First-principles data

At the r2SCAN+rVV10 shifted to the HSE06 gap level, monoclinic CaGeCl<sub>4</sub> in No. 5 shows a RI (long-wavelength limit) of 1.90, an electronic contribution to the dielectric constant of 3.61, an index of refraction at 589 nm of 1.95, a double refraction at long wavelengths of 0.091, a Δn at 589 nm of 0.103 and an Abbe number (ν<sub>d</sub>) of 24.
At the r2SCAN shifted to the HSE06 gap level, trigonal barium tetragermanate in No. 150 shows a RI (long-wavelength limit) of 1.76, an electronic contribution to the dielectric constant of 3.10, an index of refraction at 589 nm of 1.78, a double refraction at long wavelengths of 0.008, a Δn at 589 nm of 0.008 and an Abbe number (ν<sub>d</sub>) of 52. Measurements on it find a refractive index of 1.797 (at 589 nm, in the basal plane, polarizing microscope).
At the r2SCAN+U shifted to the HSE06 gap level, MnVO4 in Cmcm shows a RI (long-wavelength limit) of 2.24, an electronic contribution to the dielectric constant of 5.01, an index of refraction at 589 nm of 2.34, a double refraction at long wavelengths of 0.149, a Δn at 589 nm of 0.195 and a photon energy at which the direct absorption coefficient reaches 1 μm⁻¹ of 2.74 eV.
At the r2SCAN+U shifted to the HSE06 gap level, GdCrRuO6 in Cc shows a RI (long-wavelength limit) of 2.49, an electronic contribution to the dielectric constant of 6.19, an index of refraction at 589 nm of 2.86, a double refraction at long wavelengths of 0.302, a Δn at 589 nm of 0.560 and a photon energy at which the direct absorption coefficient reaches 1 μm⁻¹ of 2.22 eV.
According to r2SCAN shifted to the HSE06 gap, monoclinic potassium bismuth tungstate in No. 15 has a RI (long-wavelength limit) of 2.20, an electronic contribution to the dielectric constant of 4.85, an index of refraction at 589 nm of 2.28, a double refraction at long wavelengths of 0.068, a Δn at 589 nm of 0.077 and an Abbe number (ν<sub>d</sub>) of 21.
According to r2SCAN shifted to the HSE06 gap, Ba3YB9O18 in P63/m has a RI (long-wavelength limit) of 1.66, an electronic contribution to the dielectric constant of 2.77, an index of refraction at 589 nm of 1.68, a double refraction at long wavelengths of 0.083, a Δn at 589 nm of 0.086 and an Abbe number (ν<sub>d</sub>) of 69.
At the r2SCAN shifted to the HSE06 gap level, Gd2(C2O4)(HPO3)2·4H2O in P-1 shows a RI (long-wavelength limit) of 1.61, an electronic contribution to the dielectric constant of 2.58, an index of refraction at 589 nm of 1.62, a double refraction at long wavelengths of 0.100, a Δn at 589 nm of 0.107 and an Abbe number (ν<sub>d</sub>) of 60.
At the r2SCAN+rVV10 shifted to the HSE06 gap level, orthorhombic PbRb<sub>2</sub>Cl<sub>4</sub> in No. 55 shows a RI (long-wavelength limit) of 1.75, an electronic contribution to the dielectric constant of 3.05, an index of refraction at 589 nm of 1.79, a double refraction at long wavelengths of 0.032, a Δn at 589 nm of 0.037 and an Abbe number (ν<sub>d</sub>) of 28.